DFT results

formula; space group; system; expt.; functional; remark; result
Bi4O5Se; P2/c; compare: mixture; -; LDA; -; "V0 (LDA) 16.94 Å3/atom; LDA formation energy -1.285 eV per atom"
Ni(OH)3; R3, #146; compare: mixture; Ni(OH)3 (phase not stated): formation enthalpy = -162.1 kcal/mol (298 K); LDA; -; "V0 (LDA) 6.32 Å3/atom; LDA formation energy -1.175 eV per atom; maximum local magnetic moment (LDA) 0.69 Bohr magnetons"
KBaNbO4; C2/m, #12; compare: mixture; -; LDA; -; "V0 (LDA) 17.28 Å3/atom; LDA formation energy -2.895 eV per atom"
Sm3Pd3Bi4; I-43d, #220; compare: mixture; -; LDA; 4f levels left out; "V0 (LDA) 23.72 Å3/atom; LDA formation energy -0.839 eV per atom"
CaSm4Ni2B6; R-3m, #166; compare: mixture; -; LDA; 4f levels left out; "V0 (LDA) 15.20 Å3/atom; LDA formation energy -0.463 eV per atom"
Zr5Sb3; P63/mcm; compare: elements; -; LDA; -; "V0 (LDA) 21.38 Å3/atom; LDA formation energy -0.754 eV per atom; maximum local magnetic moment (LDA) 0.00 Bohr magnetons"
Ti2GaC MAX phase; P63/mmc, #194; compare: mixture; -; LDA; -; "V0 (LDA) 12.98 Å3/atom; LDA formation energy -0.836 eV per atom"
CuNiO2; P3121; compare: mixture; -; LDA; -; "V0 (LDA) 8.83 Å3/atom; LDA formation energy -0.775 eV per atom; maximum local magnetic moment (LDA) 0.80 Bohr magnetons"
TaCoGe; Pnma, #62; compare: structure; -; LDA; -; "V0 (LDA) 13.31 Å3/atom; LDA formation energy -0.527 eV per atom"
Y2Te3; R-3m, #166; compare: structure; -; LDA; -; "V0 (LDA) 31.93 Å3/atom; LDA formation energy -1.371 eV per atom"
Rb2PtCl4; P4/mmm, #123; compare: mixture; -; LDA; -; "V0 (LDA) 28.96 Å3/atom; LDA formation energy -1.523 eV per atom"
Ba3SrCuO5; Cmcm; compare: mixture; -; LDA; -; "V0 (LDA) 17.53 Å3/atom; LDA formation energy -2.496 eV per atom; maximum local magnetic moment (LDA) 0.00 Bohr magnetons"
ZrNbGe; I4/mmm, #139; compare: elements; -; LDA; -; "V0 (LDA) 17.73 Å3/atom; LDA formation energy -0.768 eV per atom"
PrFe2Si2; I4/mmm, #139; compare: elements; volume = 16.21 Å³/atom (diffraction); LDA; 4f levels left out; "V0 (LDA) 15.08 Å3/atom; LDA formation energy -0.662 eV per atom"
Co2RhSn; F-43m, #216; compare: mixture; -; LDA; -; "V0 (LDA) 12.96 Å3/atom; LDA formation energy -0.054 eV per atom; maximum local magnetic moment (LDA) 1.39 Bohr magnetons"
Si7B6O23; Ima2, #46; compare: mixture; -; LDA; -; "V0 (LDA) 23.42 Å3/atom; LDA formation energy -2.879 eV per atom"